Calculations on copper substituting for zinc (CuZn) in NaZnAs [P4/nmm] (site fraction 1/8) with DFT-r2SCAN yield a substitutional energy of 0.53 eV.
Calculations on In4AlAs5 [Cm] with PET-OMat-S (machine-learned potential) yield an atomic volume of 28.3 Å³ per atom.
Calculations on the (001) Ba2ZnO3 surface [C2/c] (slab thickness = 6.2 Å) with revTPSS yield a valence band maximum below the vacuum level of 4.00 eV.
With PBE+D3(BJ), we obtain for the (11-20) surface of SnSi4C3Ge2 [P3m1] (3.5 Å film) a valence band maximum below the vacuum level of 4.99 eV.
Calculations on a neutral Sn vacancy in SnGeO4 [Pmn21] (24-atom cell) with DFT (LDA) yield a computed largest energy gap near the Fermi level of 0.778 eV and a computed gap between the highest occupied and lowest unoccupied levels of 0.000 eV.
With DFT (LDA), we obtain for the (110) AlB2P3 surface [Cmc2_1] (slab thickness = 5.2 Å) (remark: doubtful: it includes the strain energy of another functional's geometry) a surface energy per unit area of 1.39 J m-2.
Calculations on the (11-20) BaCd2SbBi surface [P3m1] (slab thickness = 4.9 Å) with revPBE (remark: doubtful: it includes the strain energy of another functional's geometry) yield a surface energy per unit area of 0.32 J m-2.
Calculations on a neutral vacant sulfur site (VS) in nickel antimony sulfide [P2_13] (24-atom supercell) with DFT (LDA) yield a density of states within about 0.4 eV of the Fermi energy of 0.481 states/eV per atom.
Calculations on the (11-20) CoCu surface [P-6m2] (slab thickness = 7.4 Å) with DFT-PBE (remark: doubtful: it includes the strain energy of another functional's geometry) yield a surface energy per unit area of 2.41 J m-2.
Calculations on a neutral O interstitial in Ti3MoAl8 [Imm2] (24-atom cell) with DFT-PBEsol yield a density of states within about 0.4 eV of the Fermi energy of 0.576 states/eV per atom.
With DFT (LDA), we obtain for the (0001) dhcp aluminum surface [P6_3/mmc] (slab thickness = 4.7 Å) (remark: doubtful) a density of states within about 0.2 eV of the Fermi energy of 0.457 states/eV per atom.
Calculations on an ultrathin sheet of SnHfO3 [R-3] (2-layer-thick film) with rev-vdW-DF2 yield an average electron effective mass of 0.99 m_0.
With AM05, we obtain for HfZr2TiO8 [P-1] an atomic volume of 12.0 Å³ per atom.
Calculations on a (111) film of W (about 7 Å thick, with Ta for the outermost W) with DFT-PBEsol (remark: doubtful) yield a density of states within about 0.2 eV of the Fermi energy of 0.564 states/eV per atom.
With DFT-PBE, we obtain for the (10-10) wurtzite gallium phosphide surface (slab thickness = 6.7 Å) a surface energy per unit area of 0.62 J m-2. As measured, GaP (F-43m) has a surface energy of 0.94 J/m² ((110) face, fracture energy, fracture experiments).
With SevenNet-l3i5 (machine-learned potential), we obtain for a neutral vacant tellurium site (VTe) in rock-salt lead telluride (Te-rich environment, 32 atoms per supercell) a formation enthalpy of 1.54 eV.
Calculations on a (010) slab of TaTiSi2 (about 10 Å thick, orientation given in the ordered crystal's axes, with niobium in place of the outermost tantalum) with DFT-PBEsol yield a ⟨dNN⟩ of 2.460 Å, a thickness excluding van der Waals radii of 9.072 Å and a nearest-neighbor distance between a substituted site and the rest of the film of 2.449 Å.
With MS2, we obtain for K2HgO2 [I4/mmm] (remark: doubtful: it includes the strain energy of another functional's geometry) a formation energy per atom of -1.14 eV atom⁻¹.
With SevenNet-l3i5 (machine-learned potential), we obtain for silica [C222_1] an atomic volume of 15.8 Å³ per atom. In the lab, SiO2 (C2221) shows a volume of 15.08 Å³/atom (diffraction).
Calculations on the (11-20) MgZnO2 surface [R-3m] (slab thickness = 9.1 Å) with DFT-PBE yield a surface energy per unit area of 1.67 J m-2.
With rev-vdW-DF2, we obtain for AgPb4O4Cl [P4/n] a formation energy per atom of -1.12 eV atom⁻¹.
Calculations on an ultrathin sheet of Bi2Sb4Se9 with DFT-PBEsol (remark: doubtful: the cell and its end members may not have kept one structure) yield a ΔE_mix vs. isostructural 2D Bi2Se3 and 2D Sb2Se3 of -1.327 meV/atom.
Calculations on tuite (Ca3P2O8) with DFT-PBEsol yield a one-third of the trace of the high-frequency dielectric tensor of 3.277, a mean long-wavelength refractive index of 1.810 and a refractive index difference ne − no of 0.023. In the lab, Ca3P2O8 (R-3m) shows a refractive index of 1.706 (at 589 nm, along c, immersion method). In the lab, Ca3P2O8 (α, P21/c) shows a size of the birefringence of 0.003.
With revPBE+D3(BJ), we obtain for fluorine substituting for oxygen (FO) (site 1 of 3) in a sheet of PAsO4 (site fraction 1/16) (remark: doubtful) a conduction band minimum below the vacuum level of 4.18 eV.